Computed values

Q: What does PBE+D3(BJ)+SOC give for the (110) zinc-blende magnesium selenide surface (F-43m, cubic) (d_slab = 12.6 Å)?
A: The E_vac − E_VBM is 6.18 eV.

Q: What does PET-OMat-S (machine-learned potential) give for orthorhombic Co2Cu3 (Immm, orthorhombic) (remark: without LO-TO splitting)?
A: The maximum zone-center phonon frequency (no LO-TO splitting) is 263 cm⁻¹.

Task: estimate the DFT-PBEsol result for Ga substituting for Si (Ga_Si) in cubic MoNiSi (F-43m, cubic) (12.5% Ga-doped).
Answer: electronic DOS in a window of about ±0.4 eV centered on the Fermi energy 1.100 states/eV per atom, spin polarization near the Fermi level 16.74 %, total magnetic moment per cell 10.43 Bohr magnetons and maximum spin magnetic moment on a single atom 0.925 Bohr magnetons

Task: estimate the DFT-PBE result for Ta3WO8 (C2/m).
Answer: ΔHf -2.43 eV/atom

Task: estimate the rev-vdW-DF2 result for monoclinic tantalum(IV) telluride (C2/m, monoclinic).
Answer: atomic volume 26.4 Å3/atom
In experiments on it, the volume is 26.32 Å³/atom (diffraction).

Task: estimate the DFT-r2SCAN result for the (111) surface of Au (Fm-3m) (18.8 Å film).
Answer: electronic DOS in a window of about ±0.2 eV centered on the Fermi energy 0.270 states/eV per atom

Task: estimate the DFT-PBEsol result for Al substituting for Pb in a sheet of PbO (6.25% Al).
Answer: work function 2.26 eV

Q: What does r2SCAN+D3(BJ)-ATM give for cubic SrF2 (Fm-3m)?
A: The ΔHf is -4.28 eV/atom.
Experiment gives SrF2 (Fm-3m) a formation enthalpy of -1216.3 kJ/mol (298 K).

Q: What does rSCAN give for hexagonal Ti3VWSi3 (P6322, hexagonal) (remark: doubtful: it includes the strain energy of another functional's geometry)?
A: The mixing energy relative to Ti3V2Si3 and Ti3W2Si3 in the P63/mcm structure is -15.84 meV per atom.

Task: estimate the DFT-r2SCAN result for orthorhombic W2S3O3 (Fmmm, orthorhombic).
Answer: ρ_calc 5.648 g/cm^3, nearest-neighbor distance averaged over all atoms 2.068 Å, a-axis lattice constant 7.556 Å, unit-cell edge length b 8.470 Å, c-axis length 9.405 Å and mean nearest-neighbour (NN) distance of oxygen for a coordination number of 2 1.910 Å

Q: What does PET-MAD-S 1.6 (machine-learned potential) give for trigonal Cd2AsCl (P3m1, trigonal)?
A: The atomic volume is 29.4 Å3/atom.

Task: estimate the DFT (LDA) result for the (110) surface plane of monoclinic In2Si2O7 (indium pyrosilicate) (C2/m, monoclinic) (d_slab = 10.4 Å).
Answer: electron affinity 5.45 eV

Task: estimate the DFT-PBEsol result for PbSiGe2 (Cm).
Answer: ΔHf 0.20 eV/atom

Q: What does MACE-MPA-0 (machine-learned potential) give for trigonal Cu2InScO4 (P-3m1, trigonal)?
A: The atomic volume is 13.7 Å3/atom.

Task: estimate the DFT (LDA) result for a neutral Zn interstitial in 4H-ZnS (P63mc) (32-atom cell, Zn-rich) (remark: doubtful: it includes the strain energy of another functional's geometry).
Answer: defect formation enthalpy ΔHf 3.20 eV

Task: estimate the LDA (VWN) result for a sheet of monoclinic ZrSnSe4 (P2/m, monoclinic) (thickness 1 layer).
Answer: electronic DOS in a window of about ±0.2 eV centered on the Fermi energy 0.218 states/eV per atom

Task: estimate the optB88-vdW result for the (100) orthorhombic PtNiGe2 surface (Pmn21, orthorhombic) (d_slab = 5.5 Å).
Answer: theoretical band gap Eg 0.00 eV

Task: estimate the GFN1-xTB (tight binding) result for In3Al2P5 (Imm2).
Answer: atomic volume 24.1 Å3/atom

Task: estimate the DFT-r2SCAN result for the (11-20) surface plane of rhombohedral Cs2O (dicesium oxide) (R-3m, rhombohedral) (d_slab = 8.5 Å) (remark: doubtful: it includes the strain energy of another functional's geometry).
Answer: γ_surf 0.19 J m⁻²

Task: estimate the DFT-PBEsol result for the (010) orthorhombic CoNiB2 surface (Amm2, orthorhombic) (d_slab = 4.3 Å).
Answer: work function 4.93 eV

Task: estimate the DFT-PBEsol result for Cl substituting for S (Cl_S) in zinc-blende cadmium monosulfide (substitution level 1/16).
Answer: a-axis lattice constant 5.872 Å, mean dopant–neighbour distance over the 4 closest atoms 2.758 Å and per-atom volume change ΔV/V0 1.828 %

Q: What does PET-OMat-S (machine-learned potential) give for the (100) tetragonal TiCd surface (P4/nmm, tetragonal) (d_slab = 5.7 Å)?
A: The γ_surf is 1.16 J m⁻².

Q: What does DFT-PBE give for a neutral Al vacancy (V_Al) (site 3 of 6) in orthorhombic GaAl6PAs6 (Imm2, orthorhombic) (cell size N_atoms = 28)?
A: The mean outward relaxation of the nearest neighbours around the defect is -0.096 Å and the maximum host-atom displacement Δr_max is 0.120 Å.

Task: estimate the DFT-PBE result for a neutral W vacancy (V_W) in scheelite strontium tungsten oxide (I41/a, tetragonal) (cell size N_atoms = 24).
Answer: mean outward relaxation of the nearest neighbours around the defect -0.478 Å and maximum host-atom displacement Δr_max 0.565 Å